Simulation summary

Compound & Symmetry & measured & Functional & Volume [Å³ per atom] \\
\hline
beryllium chloride & #225 & BeCl2 (Ibam): volume = 22.58 Å³/atom (diffraction) & rev-vdW-DF2 & 18 \\